First-principles data

Q: What does r²SCANh give for TaGaF6 [Fm-3m]?
A: The theoretical band gap is 5.4 eV.

Q: What does BEEF-vdW give for AlNaSe₂ [#166]?
A: The elastic Debye temperature is 332.6 K.

Task: estimate the PBEsol result for hexagonal tungsten silicide (+0.5% [11̄00] uniaxial strain) (remark: without LO-TO splitting).
Answer: highest zone-center phonon frequency 420 cm-1
Experiment gives WSi2 (I4/mmm) a highest zone-centre phonon of 450 cm⁻¹ (film, Raman scattering).

Task: estimate the r²SCAN result for Sc2PdZn [P4/mmm].
Answer: density of states within about 0.4 eV of the Fermi level 0.648 states/eV per atom

Task: estimate the HSE06 result for GdCuOSe [P4/nmm] (+2.25% uniaxial strain along [100]).
Answer: largest spin moment on one atom 6.931 μB, energy relative to the unstrained cell 3.868 meV/atom and uniaxial stress, positive in tension 3.246 GPa

Q: What does MACE-MPA-0+D3(BJ) (machine-learned potential) give for AuBGeO₄ [#82]?
A: The volume is 12 Å³/atom.

Q: What does PBEsol give for Al₂PtRh [#123]?
A: The lowest optical phonon at the zone centre (negative if imaginary) is 91.14 cm⁻¹.

Task: estimate the BEEF-vdW result for GaZnTi₆ [#200].
Answer: volume 16 Å³/atom

Task: estimate the HSE06 result for HgCu₂SiSe₄ [#121] (under biaxial strain of -3% in the (001) plane).
Answer: lowest optical phonon at the zone centre (negative if imaginary) 38.17 cm⁻¹

Q: What does r²SCAN give for Li2MgCdN2 [R3m]?
A: The volume is 11 Å³/atom.

Q: What does HSE06 give for Tl₃Sr₂BaS₃Cl₃ [#8] (+2% equibiaxial strain in (001), other strain components zero)?
A: The theoretical smallest direct gap is 3.332 eV.

Q: What does AM05 give for CrB-type zirconium monosilicide (+2.4% [010] uniaxial strain)?
A: The volume is 17 Å³/atom.
In the lab, unstrained ZrSi (Cmcm) shows a volume of 17.49 Å³/atom (diffraction).

Task: estimate the BLYP result for AgAu₄Sr [#216] (remark: doubtful).
Answer: density of states within about 0.2 eV of the Fermi level 0.414 states/eV per atom

Task: estimate the MACE-MPA-0 (machine-learned potential) result for GaZnTaSi [#119] (remark: without LO-TO splitting).
Answer: highest zone-center phonon frequency 322 cm-1

Q: What does r²SCAN give for AgAuPtY [#119] (-0.5% [001] uniaxial strain)?
A: The mean transverse strain is 0.288 %.

Q: What does LDA give for LaBi2O4Br [P4/mmm] (remark: without LO-TO splitting)?
A: The highest zone-center phonon frequency is 518 cm-1.